Crystal  Symmetry  System  Method  Result  measured
orthorhombic ordered Mg0.2Zn0.8O  Imm2  -1.2% uniaxial strain along [010]  DFT-r2SCAN  cell parameter a 3.226 Å; lattice parameter b 15.93 Å; lattice parameter c 4.596 Å; ρ_calc 5.144 g/cc; mean NN distance 1.967 Å; smallest first-neighbour distance of oxygen 1.956 Å  -
orthorhombic PtSi  Pnma  -0.75% biaxial strain in the (010) plane  DFT-r2SCAN  cell parameter a 5.569 Å; lattice parameter b 3.643 Å; lattice parameter c 5.914 Å; ρ_calc 12.35 g/cc; mean NN distance 2.413 Å; smallest first-neighbour distance of platinum 2.413 Å  PtSi (Pnma): a = 5.595, b = 3.603, c = 5.932 Å (diffraction, on the paper's own axes); unstrained PtSi (orthorhombic, Pnma): density = 12.4 g/cm³ (298 K)
tetragonal CdZn2O3  I-4m2  -0.75% biaxial strain in the (001) plane  DFT-PBEsol  cell parameter a 3.291 Å; lattice parameter c 14.54 Å; ρ_calc 6.140 g/cc; mean NN distance 2.012 Å; smallest first-neighbour distance of oxygen 1.977 Å; maximum first-shell bond length around oxygen 2.186 Å  -
rhombohedral ordered ZnS0.5Te0.5  R3m  +1.6% biaxial strain in the (0001) plane  DFT-PBEsol  cell parameter a 4.111 Å; lattice parameter c 19.67 Å; ρ_calc 5.025 g/cc; mean NN distance 2.414 Å; smallest first-neighbour distance of zinc 2.313 Å; maximum first-shell bond length around zinc 2.623 Å  -
monoclinic VSn3S8  P2/m  -0.75% uniaxial strain along [100]  PBE+D3(BJ)  cell parameter a 6.255 Å; lattice parameter b 3.573 Å; lattice parameter c 11.29 Å; ρ_calc 4.368 g/cc; mean NN distance 2.489 Å; smallest first-neighbour distance of sulfur 2.358 Å  -
delta′-Ti2N  -  +3% biaxial strain in the (001) plane  DFT-PBE  cell parameter a 4.273 Å; lattice parameter c 8.707 Å; ρ_calc 4.585 g/cc; mean NN distance 2.028 Å; smallest first-neighbour distance of nitrogen 2.028 Å; maximum first-shell bond length around nitrogen 2.142 Å  unstrained Ti2N (P42/mnm): density = 4.91 g/cm³ (X-ray density); unstrained Ti2N (delta', ThSi2 type, I41/amd): a = 4.198, c = 8.591 Å (298 K, composition about 38 at.% N)
orthorhombic LiInSeTe  I2_12_12_1  +1.5% biaxial strain in the (001) plane  DFT-PBE  cell parameter a 6.280 Å; lattice parameter b 6.474 Å; lattice parameter c 12.09 Å; ρ_calc 4.438 g/cc; mean NN distance 2.671 Å; smallest first-neighbour distance of lithium 2.618 Å  -
CsCaI2Br  Pmmm  +2% biaxial strain in the (001) plane  DFT-PBEsol  cell parameter a 4.560 Å; lattice parameter b 5.658 Å; lattice parameter c 8.146 Å; ρ_calc 4.003 g/cc; mean NN distance 3.200 Å; smallest first-neighbour distance of bromine 2.829 Å  CsCaI2Br (phase not stated): density = 3.9 g/cm³ (single crystal, Eu-doped)